DFT results

compound; symmetry; case; functional; remark; result; experimental value
CdHgTe2; P2_1/c, #14; ultrathin sheet, 2 layers; PET-OMat-S+D3(BJ) (machine-learned potential); -; cleavage energy 0.43 J/m²; -
UPTe; I4/mmm, #139; -; PBEsol+SOC; doubtful; magnetic moment 0.34 μB per atom; saturation moment per atom = 0.4567 μB (5 K, spontaneous moment from easy-axis magnetisation)
Sc3FeC3; Cmcm, #63; V(Fe)×, 28-atom cell; PBEsol; -; density of states within about 0.4 eV of the Fermi level 0.551 states/eV per atom; -
Ca2Ru3O8; C2/m, #12; -; HSE06; doubtful; calculated band gap 0.56 eV; -
Cd5SSe3Te; R3m, #160; (11-20) surface plane, 4.3 Å film; PBEsol+D3; -; electron affinity 3.48 eV; -
3C-SiC; F-43m, #216; vanadium atom occupying a Si lattice site, 1 in 27; WC; doubtful: it includes the strain energy of another functional's geometry; substitution energy 2.39 eV; -
Sc4AlN5; I4/m; Cd substituting for Sc, 1 in 12; r²SCAN; -; substitution energy 6.62 eV; -
NaAg2InCl6; R3, #146; Sn(In), 1 in 4; LDA; -; "net spin moment of the cell 0.954 μB; largest spin moment on one atom 0.332 μB"; -
AlIn2B3P3Sb3; P31m, #157; -; r²SCAN; -; "longitudinal speed of sound in a polycrystal 5.622 km/s; transverse speed of sound in a polycrystal 3.346 km/s; elastic Debye temperature 399.6 K"; -
LaIrPtSi2; P4/nmm, #129; (100) surface plane, 4.2 Å film; r²SCAN; -; "mean distance to the nearest neighbour 2.502 Å; distance between the film's outermost nuclei 2.362 Å; shortest distance between two atoms 2.352 Å"; -
Sc2Pt3Al; R-3m; Hf substituting for Sc, 12.5% Hf; PBEsol; -; density of states within about 0.4 eV of the Fermi level 0.590 states/eV per atom; -
AcOH; R-3m, #166; P(O), 1 in 8; HSE06; doubtful: differences from other cells or methods may come from unequal k-meshes, smearings or other settings; largest spin moment on one atom 0.335 μB; -
Ga7As2Sb5; Cm, #8; V(Sb)× (site 1 of 5), 42-atom cell; r²SCAN; -; largest shift of a host atom 2.958 Å; -
NbPd; P4/mmm; (110) surface, 11.8 Å film; r²SCAN+rVV10; -; work function 4.29 eV; -
TaRhNi2; Amm2, #38; V(Ni)× (site 1 of 3), 32-atom cell, from the pure elements; r²SCAN+rVV10; -; formation energy 2.12 eV; -
Rh2P2SeS; P2_1, #4; -; PET-OMAD-S+D3(BJ) (machine-learned potential); -; bulk modulus 174 GPa; -
HfCo2P2; P-3m1, #164; -; r²SCAN+rVV10; -; density of states within about 0.2 eV of the Fermi level 0.734 states/eV per atom; -
HfTi2Se6; P-31m; -; GAM; doubtful: it includes the strain energy of another functional's geometry; formation energy -0.68 eV per atom; -
TiAlV2C4; C2/m, #12; (010) surface plane, 4.4 Å film; PBEsol; doubtful: the cells may differ in a second way, such as a distortion that only some of them made, so their differences needn't come from the stated change; surface energy 3.42 J/m²; -
CuGeAsSe; R3m, #160; -; PET-OMat-S (machine-learned potential); -; volume 22.6 Å³ per atom; -
ZrTi4N2; R-3m, #166; V(Ti)× (site 1 of 2), 28-atom cell; MS-B86bl; -; density of states within about 0.4 eV of the Fermi level 0.817 states/eV per atom; -
Mo2CrRuN4; P-3m1, #164; O(N) (next to 3 Mo and 3 Ru), 1 in 16; r²SCAN; -; "lattice constant a 2.873 Å; lattice constant c 11.02 Å; mean distance from the doped site to its 6 nearest neighbours 2.283 Å; change in volume per atom 3.560 %"; -
La3RhIn3Si2; P31m, #157; -; AM05; -; density of states within about 0.4 eV of the Fermi level 0.472 states/eV per atom; -
Sr4Fe4O11; Cmmm, #65; Se(O) (site 2 of 3), 1 in 22; r²SCAN; not the ground state; "density of states within about 0.4 eV of the Fermi level 0.194 states/eV per atom; spin polarisation near the Fermi level -41.70 %; net spin moment of the cell 35.01 μB; largest spin moment on one atom 3.833 μB"; -